Simulation summary

γ-GaSe [No. 160] / HSE06 / theoretical least direct gap: 1.86 eV [observed: band gap = 2.0 eV]
defect chalcopyrite HgAl2S4 / HSE06 / theoretical least direct gap: 3.25 eV
CuInSiTe4 [I-4] / HSE06 / theoretical least direct gap: 1.94 eV / density: 5.34 g/cm³ / energy above competing phases: 12 meV/atom
Bi3AsTe6 [No. 160] / HSE06 / theoretical least direct gap: 0.50 eV
Y4Ga4O11 [P1] / HSE06 / theoretical least direct gap: 3.08 eV
ZnTa2O6 [P42/mnm] / HSE06 / theoretical least direct gap: 4.51 eV / theoretical band gap with spin-orbit coupling: 4.51 eV / density: 8.40 g/cm³ / energy above competing phases: 5 meV/atom [observed: ZnTa2O6 (Pbcn): band gap = 4.36 eV]
HgNO2 [No. 14] / HSE06 / theoretical least direct gap: 3.37 eV
AlSiTe [No. 166] / HSE06 / theoretical least direct gap: 1.98 eV / theoretical band gap with spin-orbit coupling: 1.61 eV
Y2SeS2 [Immm] / HSE06+D3 / theoretical least direct gap: 3.05 eV / density: 4.05 g/cm³ / energy above competing phases: 74 meV/atom
Ga2SnTe [I-42d] / r2SCAN+rVV10 / theoretical least direct gap: 0.35 eV
CuGa2AsS2 [No. 119] / HSE06 / theoretical least direct gap: 1.20 eV
Cd4BeS5 [No. 82] / HSE06 / theoretical least direct gap: 2.59 eV / density: 4.53 g/cm³ / energy above competing phases: 31 meV/atom
PbTm2S4 [No. 62] / HSE06 (remark: 4f levels left out) / theoretical least direct gap: 3.20 eV / theoretical band gap with spin-orbit coupling: 2.73 eV
YAlS3 [No. 62] / HSE06 / theoretical least direct gap: 3.27 eV
MgIn2Se2S2 [No. 166] / HSE06 / theoretical least direct gap: 2.13 eV
suredaite (PbSnS3) / HSE06+D3 / theoretical least direct gap: 1.50 eV / theoretical band gap with spin-orbit coupling: 1.41 eV / density: 6.30 g/cm³ / energy above competing phases: -24 meV/atom [observed: band gap = 1.05 eV (orthorhombic), density = 5.96 g/cm³ (orthorhombic)]
YScO3 [No. 62] / HSE06 / theoretical least direct gap: 6.33 eV / theoretical band gap with spin-orbit coupling: 6.33 eV [observed: YScO3 (phase not stated): band gap = 5.8 eV (film, co-sputtered on Ge)]
α-MoO3 [Pnma] / HSE06 / theoretical least direct gap: 4.27 eV [observed: MoO3 (orthorhombic alpha-MoO3, Pnma): smallest direct gap = 3.2 eV (nanostructure, diffuse reflectance spectroscopy)]
Ba2LaAgF8 [I4/mmm] / HSE06 / theoretical least direct gap: 5.61 eV
ZrSnSe4 [No. 44] / HSE06 / theoretical least direct gap: 1.63 eV / density: 5.13 g/cm³ / energy above competing phases: 38 meV/atom
Ca3ZnAl4O10 [No. 29] / HSE06 / theoretical least direct gap: 5.39 eV
Mg3In2S6 [No. 146] / HSE06 / theoretical least direct gap: 2.73 eV / theoretical band gap with spin-orbit coupling: 2.73 eV / density: 2.99 g/cm³ / energy above competing phases: 38 meV/atom
K3SbO4 [No. 13] / HSE06 / theoretical least direct gap: 3.97 eV
Mg4TiN4 [No. 2] / r2SCANh / theoretical least direct gap: 3.01 eV / density: 3.15 g/cm³ / energy above competing phases: 35 meV/atom
BaZrO3 [Imma] / HSE06 / theoretical least direct gap: 4.73 eV / theoretical band gap with spin-orbit coupling: 4.71 eV [observed: BaZrO3 (cubic perovskite, Pm-3m): smallest direct gap = 4.89 eV (UV-visible transmittance), band gap = 5.3 eV]
MgZn2Te3 [Imm2] / HSE06 / theoretical least direct gap: 2.56 eV
BiS2 [No. 12] / HSE06 / theoretical least direct gap: 1.92 eV
CuAlTe2 [I-42d] / HSE06 / theoretical least direct gap: 2.20 eV [observed: band gap = 2.06 eV (chalcopyrite, 300 K)]
1T-ZrSe2 [No. 164] / HSE06 / theoretical least direct gap: 1.80 eV [observed: smallest direct gap = 1.61 eV]
SnSiSe3 [No. 12] / HSE06 / theoretical least direct gap: 1.48 eV
ZrSeS [P3m1] / HSE06 / theoretical least direct gap: 2.00 eV
BiScS3 [No. 161] / HSE06 / theoretical least direct gap: 2.48 eV / theoretical band gap with spin-orbit coupling: 1.64 eV / density: 4.85 g/cm³ / energy above competing phases: 40 meV/atom